DFT results

GGA-PBEsol predicts that Ba<sub>2</sub>MgF<sub>6</sub> (I4/mmm) has a mean atomic volume of 14.6 Å³/atom. r2SCAN-D4 gives Cu at the Ga site of silica chabazite containing 1 Ge a binding energy of CO of 150 kJ/mol, a binding energy of CO<sub>2</sub> of 40.0 kJ/mol, a theoretical density of 1.85 g/cc and a PLD of 3.1 Å. r2SCAN, with faces that a learned potential relaxed and DFT didn't predicts that EuMgF4 (Cmc21) has an energy of formation of a 5 nm nanocrystal based on surface slabs optimised with an ML potential instead of DFT of -3.866 eV atom⁻¹. r2SCAN+rVV10 predicts that LaBi<sub>2</sub>(110) (I4/mmm) has a WF of 3.87 eV. r²SCAN gives calcium sulfate (I4<sub>1</sub>/a) an effective static dielectric constant seen by a point charge of 10.1. r²SCAN gives configuration 004673 of 1 C and 1 O on Ru(0001) an energy relative to the starting structure of -1.29 eV. RPBE predicts that Fe<sub>2</sub>AlSi<sub>3</sub>(001) (P4/nmm) (remark: on (001), nearest to Al and Si) has a RPBE dissociative adsorption energy of H<sub>2</sub> (adjacent fragments) of -1.11 eV. GGA-PBE predicts that ZrIr (Pm-3m) has a magnetic moment per atom of 0.00 μ_B/atom. r²SCAN gives BaIr<sub>6</sub>B<sub>3</sub> (P-6m2) a magnetic moment per atom of 0.00 μ_B/atom. r2SCAN+rVV10 predicts that NaPt<sub>3</sub>B (Pm-3m) has a theoretical density of 14.13 g/cc, an energy relative to competing phases of 174 meV atom⁻¹, a cohesive energy E<sub>c</sub> of 5.45 eV atom⁻¹ and a DOS at the Fermi level of 0.06 per eV per atom. band alignment in G0W0 (on r2SCAN's bands) gives BaBi<sub>2</sub>O<sub>6</sub>(0001) (P-31m) a G₀W₀ ionization energy (IE) of the lowest-energy facet of 6.26 eV and a depth of the G0W0 quasiparticle conduction band edge below the vacuum level of 3.03 eV. r²SCAN gives YPt2TlP2 (P-3m1) a theoretical density of 9.87 g/cc, an energy relative to competing phases of 119 meV atom⁻¹, a cohesive energy E<sub>c</sub> of 4.94 eV atom⁻¹ and a DOS at the Fermi level of 0.37 per eV per atom. derived from HSE06, and from the study of doping limits (r2SCAN, against HSE06's band edges) gives CsAu (Fm-3m) a separation of the n-type and p-type Fermi-level pinning energies of 0.93 eV. r2SCAN+rVV10 gives Lu<sub>2</sub>SiI<sub>2</sub> (R-3m) a barrier height for layer gliding of 1.17 meV Å⁻². r2SCAN+rVV10 predicts that Cu<sub>4</sub>TiS<sub>4</sub> (P-43m) has a magnetic moment per atom of 0.00 μ_B/atom. r²SCAN predicts that HfPd<sub>2</sub>Zn (I4/mmm) has an enthalpy of formation of -0.70 eV atom⁻¹. r2SCAN+D4 gives niobium dioxide bromide (P4mm) a mean atomic volume of 21.1 Å³/atom. r²SCAN predicts that Rb2GeTeO6 (R3) has a magnetic moment per atom of 0.00 μ_B/atom. r²SCAN predicts that LaCu<sub>3</sub>Zn<sub>2</sub> (P6/mmm) has a mean atomic volume of 16.5 Å³/atom. As measured, Ta (Im-3m) has a mean surface energy of 2.5 J/m² (solid at melting point). r²SCAN predicts that tantalum(110) (Im-3m) has a surface energy σ of 2.57 J/m². PET-MAD predicts that Li<sub>3</sub>Ba<sub>3</sub>Cu<sub>2</sub>P<sub>2</sub>(0001) (R3m) has an E<sub>TS</sub> for N<sub>2</sub> dissociation (relaxed and evaluated with an ML potential) of 1.23 eV, a non-dissociative N<sub>2</sub> adsorption energy for structures optimised and evaluated with a machine-learning interatomic potential of -0.52 eV and a dissociative adsorption energy of N<sub>2</sub> with fragments on neighboring sites, relaxed and evaluated with a machine-learned potential of 0.95 eV. r²SCAN predicts that AuGa(210) (Pnma) has a WF of 4.66 eV. HSE06, with the vacuum from r2SCAN gives Cu<sub>2</sub>ScAlO<sub>4</sub>(111) (C2/m) an ionization potential from the HSE06 hybrid functional of 5.25 eV and an electron affinity χ calculated with HSE06 of 1.89 eV. a hybrid's calculation of manganese's light (HSE06 ΔSCF on r2SCAN+U's structure, scaled to measurement) gives magnesium perchlorate (P2<sub>1</sub>/c) a photon energy of Mn(II) emission of 2.02 eV.